DFT results

Q: What does HSE06+D3 give for CrSi (P213)?
A: The E_f is -0.14 eV/atom.
When CrSi (P213) is measured, the formation enthalpy is -15 kcal/mol (298 K).

Task: estimate the rVV10 result for anglesite (PbSO4) (Pnma).
Answer: volume 13.6 Å³/atom

Q: What does BLYP give for Cu3Bi6S10I (Pnma, #62) (remark: it relaxed far from the starting structure)?
A: The E_f is -0.30 eV/atom.

Q: What does DFT (PBEsol) give for Co2MnGe (Fm-3m)?
A: The E_f is -0.25 eV/atom.
Measurements on it find a formation enthalpy of -127 kJ/mol (give or take 0.031, at 298 K, by direct synthesis calorimetry).

Q: What does optB86b-vdW give for Tl2Cd2S3O12 (P2_13, #198)?
A: The E_f is -1.41 eV/atom.

Task: estimate the LAK result for Al (Fm-3m, #225).
Answer: volume 15.8 Å³/atom
In experiments on it, the volume is 16.41 Å³/atom (diffraction).

Q: What does vdW-DF2 give for bixbyite Gd2O3?
A: The volume is 16.8 Å³/atom.
In experiments on it, the volume is 15.70 Å³/atom (diffraction).

Task: estimate the LAK result for VAu2 (Cmcm) (remark: in its own antiferromagnetic order).
Answer: magnetization M 0.00 μ_B/atom

Task: estimate the DFT (PBEsol) result for AgAsSe2 (R-3m, #166).
Answer: E_f -0.09 eV/atom
Experiment gives AgAsSe2 (phase not stated) a formation enthalpy of -54.4 kJ/mol (298 K, EMF).

Q: What does DFT (r2SCAN) give for GaTi2N (P6_3/mmc, #194)?
A: The E_coh is 5.57 eV/atom.

Q: What does DFT (r2SCAN) give for cubic ZrBaO3 (Pm-3m, #221)?
A: The E_coh is 6.85 eV/atom.

Q: What does HISS give for α-MnS (Fm-3m, #225) (r²SCAN-relaxed geometry)?
A: The theoretical Eg^dir is 4.20 eV.

Q: What does RPBE give for RhHo (Pm-3m, #221)?
A: The E_f is -0.87 eV/atom.
In experiments on RhHo (Pm-3m), the formation enthalpy is -174 kJ/mol (298 K, high temperature calorimetry).

Task: estimate the PBE0 result for GdFe3(BO3)4 (R32) (remark: in its own antiferromagnetic order).
Answer: magnetization M 0.00 μ_B/atom

Q: What does r2SCANh give for fluorite ThO2 (r²SCAN-relaxed geometry)?
A: The theoretical bandgap energy is 5.81 eV.
Experimentally, it has a band gap of 5.4 eV (fluorite (cubic), single crystal, spectroscopic ellipsometry).

Q: What does RPBE give for fluorite-type LuH2?
A: The sound velocity, longitudinal is 4.22 km s⁻¹, the S-wave velocity VS is 2.51 km s⁻¹ and the Debye characteristic temperature is 372 K.
When it is measured, the Debye temperature is 361 K.

Task: estimate the DFT (r2SCAN) result for CdI2-type CoBr2.
Answer: E_f -0.66 eV/atom
In experiments on it, the formation enthalpy is -55.5 kcal/mol (298 K).

Task: estimate the RPBE result for Ti2AlC MAX phase (P63/mmc).
Answer: sound velocity, longitudinal 8.41 km s⁻¹, S-wave velocity VS 5.29 km s⁻¹ and Debye characteristic temperature 715 K
In experiments on it, the longitudinal speed of sound is 8.525 km/s (polycrystal, ultrasonic speeds of sound), the transverse speed of sound is 5.298 km/s (polycrystal, ultrasonic speeds of sound) and the Debye temperature is 732 K (polycrystal, from elastic constants, ultrasonic speeds of sound).

Task: estimate the optB86b-vdW result for Al2SiO4(OH)2 (Pnma).
Answer: bulk modulus K 155 GPa

Q: What does BLYP give for Os2RbO6 beta-pyrochlore?
A: The sound velocity, longitudinal is 5.78 km s⁻¹, the S-wave velocity VS is 3.38 km s⁻¹ and the Debye characteristic temperature is 450 K.
Experiment gives it a Debye temperature of 186 K (β-pyrochlore).

Task: estimate the DFT (r2SCAN) result for Mn3B4 (Immm, #71).
Answer: E_f -0.39 eV/atom
As measured, it has a formation enthalpy of -236.4 kJ/mol (orthorhombic, 298 K).

Task: estimate the optB86b-vdW result for Nb2CAs MAX phase.
Answer: bulk modulus K 214 GPa
Experiment gives it a bulk modulus of 224 GPa (MAX phase).

Q: What does RPA give for C15 Ir2Sc (Fd-3m, #227) (r²SCAN-relaxed geometry)?
A: The E_f is -0.72 eV/atom.
As measured, Ir2Sc (Fd-3m) has a formation enthalpy of -199 kJ/mol (by direct synthesis calorimetry).

Task: estimate the optB86b-vdW result for Mn3O4 (I4_1/amd, #141).
Answer: elastic stiffness c33 150 GPa, elastic stiffness c44 42.0 GPa and elastic stiffness c66 24.0 GPa